r²SCAN+D4, averaged at 300 K predicts that monoclinic WS4 in C2, No. 5 has an average effective mass of holes of 1.67 m_e. r²SCAN, of the electrons alone, at long wavelengths predicts that Rb3Lu2(AsO4)3 in R-3c has a refractive index (RI) of 1.683 and an optical anisotropy Δn of 0.061. r2SCAN meta-GGA predicts that monoclinic CsLi2(OH)3 in P21/m, No. 11 has a calculated smallest valence-to-conduction band separation at the same k-point of 5.12 eV. DFT (PBEsol) gives Hf2MoB2 in P4/mbm a ρ of 12.09 g/cm^3 and a DOS at EF of 0.48 per eV per atom. r2SCAN meta-GGA gives orthorhombic strontium zinc oxide in Cmcm, No. 63 a ρ of 4.80 g/cm^3, an energy above the convex hull of competing phases of 173 meV per atom and an E_coh per atom of 4.39 eV per atom. r2SCAN meta-GGA predicts that orthorhombic HfTi2O3N2 in Cmcm, No. 63 has a net magnetic moment μ of 0.00 μB per atom. r²SCAN+rVV10 predicts that tetragonal barium hydride iodide in P4/nmm, No. 129 has a net magnetic moment μ of 0.00 μB per atom. Measurements on TiS2 (α, P-3m1) find a formation enthalpy of -97.3 kcal/mol (298 K). r²SCAN+D4 predicts that spinel titanium disulfide has a formation enthalpy of -1.50 eV per atom. r2SCAN meta-GGA predicts that NASICON-type RbZr2(AsO4)3 has a mean atomic volume of 16.5 A^3/atom. When KIO3 (P1) is measured, the optical gap is 4.02 eV (single crystal, 298 K, optical absorption edge). G0W0 with spin-orbit coupling predicts that rhombohedral KIO3 in R3m has a calculated energy band gap of 4.44 eV. r2SCAN meta-GGA predicts that Ba3LuSb2O9 in Immm (gap: G0W0, wavelength: 311, thickness: 500) has a calculated Kane energy at the minimum direct band gap of 1.85 eV. r2SCAN meta-GGA predicts that cubic Lu4C3 in I-43d, No. 220 has a B0 of 100 GPa. In experiments on CuI (F-43m), the formation enthalpy is -67.77 kJ/mol (powder, 298.15 K, assessed thermochemical data). r²SCAN+rVV10 gives wurtzite copper(I) iodide in P63mc, No. 186 a formation enthalpy of -0.17 eV per atom. r²SCAN+rVV10 gives hexagonal CsBaSb in P63/mmc, No. 194 a mean atomic volume of 41.3 A^3/atom. r²SCAN+rVV10 predicts that trigonal Na2Ge2Si2O7 in P-3, No. 147 has a formation enthalpy of -2.36 eV per atom. Measurements on MoO3 (orthorhombic MoO3 type, Pnma) find a formation enthalpy of -180.3 kcal/mol (298 K). r2SCAN meta-GGA predicts that trigonal molybdenum trioxide in P31c, No. 159 has a formation enthalpy of -2.06 eV per atom. r²SCAN+rVV10 gives hexagonal CsZnSb in P-6m2, No. 187 a ρ of 4.98 g/cm^3, an energy above the convex hull of competing phases of -82 meV per atom and an E_coh per atom of 2.26 eV per atom. r2SCAN meta-GGA predicts that hexagonal Sr2Pd2SiP in P-6m2, No. 187 (wavelength: 633, thickness: 10) has a minimum plasma frequency over polarization directions of 0.44 eV, an optical transmission window width above the lowest-energy plasmon of 0.00 eV, a reflectivity at 633 nm of 59 %, a plasmonic quality factor −ε1/ε2 at 633 nm of 0.62, a L* value of 80 and a CIELAB a* of 0.00. isotropic Eliashberg theory in PBEsol gives CaC in C2/m an isotropic Eliashberg Tc of 0.1 K. DFT (PBE) gives Sc2Bi in I4/mmm a net magnetic moment μ of 0.24 μB per atom. r2SCAN meta-GGA predicts that cubic BaOs4Bi12 in Im-3, No. 204 has a ρ of 12.06 g/cm^3, an energy above the convex hull of competing phases of 259 meV per atom, an E_coh per atom of 3.52 eV per atom and a DOS at EF of 0.85 per eV per atom. r²SCAN+rVV10 predicts that In3AsSe3 in P3m1 has a calculated energy band gap of 0.54 eV. r2SCAN meta-GGA predicts that orthorhombic BaNbO3F in Cmc21, No. 36 has a formation enthalpy of -3.37 eV per atom. DFT (PBEsol) predicts that Ru2GaAl2 in I4/mmm has a line resistivity at 8 nm linewidth and 300 K (square cross-section) of 16.9 μΩ·cm.